Task: estimate the G₀W₀@r2SCAN (with r2SCAN's spin-orbit coupling added) result for Cs2BiH (Cmcm).
Answer: calculated direct QP gap (G₀W₀+SOC) 1.31 eV and calculated Eg,dir − Eg (G0W0+SOC) 0.00 eV

Task: estimate the a learned potential, quasi-harmonic to first order, on a structure that the potential relaxed and DFT didn't result for Ni2LuYb (Fm-3m, #225).
Answer: thermal expansion coefficient along the c axis at 300 K from a machine-learned potential 12.7 10⁻⁶/K

Q: What does r2SCAN meta-GGA give for Na2Ba2O (Fd-3m)?
A: The formation energy from the elements is -1.0 eV per atom.

Task: estimate the r2SCAN meta-GGA result for Sn2Pd2Mg (P-4m2, #115).
Answer: minimum plasma frequency over all directions 5.67 eV, largest principal value of the plasma frequency tensor 6.35 eV, root mean square Fermi velocity 8.27 10⁵ m/s, ρλ product 11.4 10⁻¹⁶ Ω m², ρ0λ along the optimal transport axis 10.5 10⁻¹⁶ Ω m² and ρ × λ (worst-case axis) 13.8 10⁻¹⁶ Ω m²

Task: estimate the r2SCAN+rVV10 result for BaRbOF (P4/mmm, #123).
Answer: volumetric mass density 5.06 g/cm^3, decomposition energy ΔEd (compound minus competing phases) 77 meV/atom and cohesive energy Ec 4.49 eV per atom

Q: What does r2SCAN+rVV10 give for K8OF3 (R-3m, #166)?
A: The net magnetic moment μ is 0.0 Bohr magnetons per atom.

Task: estimate the r2SCAN meta-GGA result for AuCu3-type YIn3 (Pm-3m).
Answer: volume per atom 25 A^3/atom
As measured, YIn3 (Pm-3m) has a volume of 24.33 Å³/atom (diffraction).

Q: What does r2SCAN meta-GGA give for NiZn9Cu8S18 (P31m, #157)?
A: The volumetric mass density is 4.38 g/cm^3, the decomposition energy ΔEd (compound minus competing phases) is 48 meV/atom, the cohesive energy Ec is 3.44 eV per atom and the DOS at EF is 0.11 per eV per atom.